thorium oxyselenide in P4/nmm, No. 129; r2SCAN; formation enthalpy -3.23 eV per atom
FeB-type hafnium monosilicide in Pnma, No. 62; r2SCAN; volume per atom 16.9 Å^3/atom; vs measured: volume = 16.97 Å³/atom (diffraction)
tetragonal neodymium vanadate; HSEsol (remark: 4f levels left out); calculated direct gap E$_g$^dir 4.60 eV; vs measured: optical gap = 3.72 eV (at room temperature, by reflectance and optical absorption, on a single crystal)
NaCl-type samarium monotelluride, valence configuration includes 4f; r2SCAN; volume per atom 34.8 Å^3/atom
cubic magnesium silicide; rVV10; TO phonon wavenumber at the Brillouin zone centre 266 1/cm; vs measured: zone-centre TO phonon = 278 cm⁻¹ (infrared absorption maximum)
M-type hexaferrite BaFe$_{12}$O$_{19}$; PBEsol; net magnetization 0.51 μ_B/atom; vs measured: saturation moment per atom = 0.625 μB (M-type hexaferrite, magnetoplumbite)
α-phosphorus sesquisulfide; rev-vdW-DF2; formation enthalpy -0.13 eV per atom; vs measured: formation enthalpy = -53.5 kcal/mol (298 K)
CdI2-type zirconium diselenide; PBE0; highest zone-center phonon frequency with LO-TO splitting 270 1/cm
monoclinic double perovskite Sr$_2$InNbO$_6$; PBE; static relative permittivity 29.4; vs measured: Sr2InNbO6 (phase not stated): static permittivity = 26 (ceramic, microwave frequency)
EuIrGe$_3$ in I4mm, No. 107; revPBE; K$_0$ 87 GPa; vs measured: bulk modulus = 101.4 GPa (powder, synchrotron XRD in neon)
kesterite CZTS; HSE06; formation enthalpy -0.59 eV per atom; vs measured: formation enthalpy = -0.606 eV per atom (at 298 K, by reaction calorimetry from simple sulphides)
witherite (barium carbonate) in Pnma, No. 62; HSEsol; formation enthalpy -2.43 eV per atom; vs measured: formation enthalpy = -1216.3 kJ/mol (witherite, 298 K)